Ca2AsCl in P3m1, -1.5% biaxial strain parallel to (0001)
functional: PBEsol
lattice constant a: 4.248 Å
lattice constant c: 7.304 Å
density: 2.772 g/cm³
mean distance to the nearest neighbour: 2.801 Å
shortest distance from As to its first shell of neighbours: 2.807 Å
longest distance from As to its first shell of neighbours: 2.914 Å

alpha-CdSO4, +1% biaxial strain parallel to (100)
functional: PBE
lattice constant a: 6.539 Å
lattice constant b: 4.906 Å
lattice constant c: 4.936 Å
density: 4.372 g/cm³
mean distance to the nearest neighbour: 1.621 Å
shortest distance from S to its first shell of neighbours: 1.477 Å
experimental value: CdSO4 (Pmn21): a = 6.558, b = 4.698, c = 4.719 Å (diffraction, on the paper's own axes); unstrained CdSO4 (Pmn21): density = 4.691 g/cm³ (293 K)

ZnCdO2 in Cm, +1% biaxial strain in the (010) plane
functional: PBE
lattice constant a: 12.67 Å
lattice constant b: 3.399 Å
lattice constant c: 6.104 Å
density: 5.994 g/cm³
mean distance to the nearest neighbour: 2.056 Å
shortest distance from Zn to its first shell of neighbours: 1.979 Å

ZrMn6Si6 in P6/mmm
functional: PBE
lattice constant a: 4.976 Å
lattice constant c: 7.849 Å

PbCdTe2 in R-3m
functional: PBE
lattice constant a: 4.480 Å
lattice constant c: 21.87 Å
density: 7.532 g/cm³
mean distance to the nearest neighbour: 3.121 Å
shortest distance from Pb to its first shell of neighbours: 3.259 Å
longest distance from Pb to its first shell of neighbours: 3.259 Å

cubic InP in F-43m
functional: PBE
lattice constant a: 5.961 Å
density: 4.571 g/cm³
mean distance to the nearest neighbour: 2.581 Å
experimental value: a = 5.869 Å (zincblende, table headed low temperature), density = 4.78 g/cm³ (single crystal, 298 K)

DyFe9Pb2 in P4/mbm
functional: PBE
lattice constant a: 8.383 Å
lattice constant c: 5.175 Å

Cd2AsI in R-3m, -1% biaxial strain in the (10-10) plane
functional: PBEsol
lattice constant a: 4.162 Å
lattice constant c: 20.80 Å
density: 6.881 g/cm³
mean distance to the nearest neighbour: 2.849 Å
shortest distance from I to its first shell of neighbours: 3.179 Å
longest distance from I to its first shell of neighbours: 3.237 Å

Fe13Mn3 in P4/mmm, -1.5% biaxial strain parallel to (001)
functional: PBEsol
lattice constant a: 5.494 Å
lattice constant c: 5.634 Å
density: 8.700 g/cm³
mean distance to the nearest neighbour: 2.396 Å
shortest distance from Fe to its first shell of neighbours: 2.393 Å
longest distance from Fe to its first shell of neighbours: 2.405 Å

W5Mo2N7 in P-6m2, pressure: 4 GPa
functional: r²SCAN
lattice constant a: 2.851 Å
lattice constant c: 20.16 Å
density: 14.15 g/cm³
mean distance to the nearest neighbour: 2.166 Å
shortest distance from Mo to its first shell of neighbours: 2.228 Å
longest distance from Mo to its first shell of neighbours: 2.238 Å

ZnGeN2 in R3m, uniaxially strained by -1% along [0001]
functional: PBEsol
lattice constant a: 3.190 Å
lattice constant c: 15.60 Å
density: 6.016 g/cm³
mean distance to the nearest neighbour: 1.870 Å
longest distance from N to its first shell of neighbours: 2.063 Å
mean transverse strain: 0.219 %

FeCoPtNi in Pmmm, +1.5% biaxial strain parallel to (001)
functional: PBE
lattice constant a: 3.699 Å
lattice constant b: 3.717 Å
lattice constant c: 3.680 Å
density: 12.09 g/cm³
mean distance to the nearest neighbour: 2.609 Å
shortest distance from Ni to its first shell of neighbours: 2.609 Å

MnMo3P4 in P-6m2, pressure: 5 GPa
functional: PBEsol
lattice constant a: 3.167 Å
lattice constant c: 12.14 Å
density: 7.346 g/cm³
mean distance to the nearest neighbour: 2.352 Å
shortest distance from Mn to its first shell of neighbours: 2.240 Å
longest distance from Mn to its first shell of neighbours: 2.240 Å

Na2BiSbO6 in R3, +1% biaxial strain parallel to (0001)
functional: PBE
lattice constant a: 5.589 Å
lattice constant c: 16.16 Å
density: 5.388 g/cm³
mean distance to the nearest neighbour: 2.118 Å
shortest distance from Bi to its first shell of neighbours: 2.143 Å
longest distance from Bi to its first shell of neighbours: 2.178 Å

ordered GeS0.2Se0.8 in Immm
functional: r²SCAN
lattice constant a: 3.940 Å
lattice constant b: 5.577 Å
lattice constant c: 19.69 Å
density: 5.457 g/cm³
mean distance to the nearest neighbour: 2.767 Å

rhombohedral Sb in R-3m, +2% biaxial strain parallel to (0001)
functional: PBEsol
lattice constant a: 4.411 Å
lattice constant c: 10.81 Å
density: 6.661 g/cm³
mean distance to the nearest neighbour: 2.957 Å
shortest distance from Sb to its first shell of neighbours: 2.957 Å
longest distance from Sb to its first shell of neighbours: 3.301 Å
experimental value: unstrained Sb (R-3m): density = 6.6 g/cm³ (specific gravity); unstrained Sb (rhombohedral, R-3m): a = 4.307, c = 11.273 Å (hexagonal axes)

Y2Fe17B3 in R-3m
functional: PBE
lattice constant a: 8.704 Å
lattice constant c: 12.50 Å

ordered MnGa0.5Al0.5Sn in P4mm
functional: r²SCAN
lattice constant a: 4.230 Å
lattice constant c: 6.229 Å
density: 6.614 g/cm³
mean distance to the nearest neighbour: 2.692 Å

rock-salt PbTe, uniaxially strained by -0.75% along [111]
functional: PBE
lattice constant a: 6.564 Å
density: 7.864 g/cm³
mean distance to the nearest neighbour: 3.282 Å
shortest distance from Pb to its first shell of neighbours: 3.282 Å
longest distance from Pb to its first shell of neighbours: 3.282 Å
mean transverse strain: 0.254 %
experimental value: unstrained PbTe (Fm-3m): density = 8.16 g/cm³ (given as specific gravity); unstrained PbTe (cubic, Fm-3m): a = 6.46 Å (298 K)

NiAs-type NiTe in P63/mmc, -1% uniaxial strain along [0001]
functional: PBEsol
lattice constant a: 3.984 Å
lattice constant c: 5.129 Å
density: 8.777 g/cm³
mean distance to the nearest neighbour: 2.599 Å
shortest distance from Te to its first shell of neighbours: 2.633 Å
longest distance from Te to its first shell of neighbours: 2.633 Å
experimental value: unstrained NiTe (NiAs type, P63/mmc): a = 3.95, c = 5.36 Å, density = 8.37 g/cm³ (powder, X-ray density)

Sc5InN6 in P2/m, +2.4% biaxial strain parallel to (001)
functional: PBEsol
lattice constant a: 5.640 Å
lattice constant b: 3.262 Å
lattice constant c: 7.689 Å
density: 4.973 g/cm³
mean distance to the nearest neighbour: 2.249 Å
shortest distance from N to its first shell of neighbours: 2.213 Å

TiSnS4 in P3m1, pressure: 1.5 GPa
functional: PBE+D3(BJ)
lattice constant a: 3.508 Å
lattice constant c: 11.16 Å
density: 4.116 g/cm³
mean distance to the nearest neighbour: 2.487 Å

rhombohedral perovskite CsGeCl3, +1.5% biaxial strain parallel to (0001)
functional: PBE
lattice constant a: 7.856 Å
lattice constant c: 9.583 Å
density: 3.033 g/cm³
mean distance to the nearest neighbour: 2.709 Å
shortest distance from Cs to its first shell of neighbours: 3.919 Å
longest distance from Cs to its first shell of neighbours: 3.938 Å
experimental value: unstrained CsGeCl3 (hexagonal): density = 3.15 g/cm³ (298 K)

Ta4WC5 in R-3m
functional: PBE
lattice constant a: 3.154 Å
lattice constant c: 38.58 Å
density: 14.51 g/cm³
mean distance to the nearest neighbour: 2.224 Å
shortest distance from C to its first shell of neighbours: 2.206 Å
longest distance from C to its first shell of neighbours: 2.241 Å

cubic PbTiO3 in Pm-3m
functional: PBE
lattice constant a: 3.969 Å
density: 8.051 g/cm³
mean distance to the nearest neighbour: 2.149 Å
shortest distance from Pb to its first shell of neighbours: 2.806 Å
longest distance from Pb to its first shell of neighbours: 2.806 Å
experimental value: a = 3.96 Å (cubic perovskite); PbTiO3 (P4mm): density = 7.96 g/cm³

Pd4SiGe in P-6m2, at 3 GPa
functional: PBEsol
lattice constant a: 4.195 Å
lattice constant c: 5.529 Å
density: 10.37 g/cm³
mean distance to the nearest neighbour: 2.525 Å
shortest distance from Si to its first shell of neighbours: 2.422 Å
longest distance from Si to its first shell of neighbours: 2.422 Å

InGa3Se4 in Cm, +1.6% biaxial strain in the (100) plane
functional: r2SCAN+D3(BJ)
lattice constant a: 16.31 Å
lattice constant b: 3.876 Å
lattice constant c: 6.729 Å
density: 5.047 g/cm³
mean distance to the nearest neighbour: 2.487 Å
shortest distance from Ga to its first shell of neighbours: 2.454 Å

Zr2N2O in P21/m
functional: PBE
lattice constant a: 4.322 Å
lattice constant b: 3.478 Å
lattice constant c: 8.751 Å
density: 5.819 g/cm³
mean distance to the nearest neighbour: 2.089 Å
β of the conventional cell: 100.6 °

FeBiI in Pmn21
functional: PBEsol
lattice constant a: 3.734 Å
lattice constant b: 5.839 Å
lattice constant c: 6.521 Å
density: 9.150 g/cm³
mean distance to the nearest neighbour: 2.615 Å

WAg in Cmmm
functional: r²SCAN
lattice constant a: 2.980 Å
lattice constant b: 4.469 Å
lattice constant c: 4.972 Å
density: 14.63 g/cm³
mean distance to the nearest neighbour: 2.686 Å

AuO2 in Cmcm, uniaxially strained by -0.8% along [100]
functional: PBE+D3(BJ)
lattice constant a: 3.018 Å
lattice constant b: 10.80 Å
lattice constant c: 5.133 Å
density: 9.092 g/cm³
mean distance to the nearest neighbour: 1.981 Å
shortest distance from O to its first shell of neighbours: 1.980 Å

Ga5AlP6 in P3m1, +1% biaxial strain parallel to (0001)
functional: PBE
lattice constant a: 3.922 Å
lattice constant c: 19.12 Å
density: 3.662 g/cm³
mean distance to the nearest neighbour: 2.396 Å
shortest distance from Ga to its first shell of neighbours: 2.395 Å
longest distance from Ga to its first shell of neighbours: 2.401 Å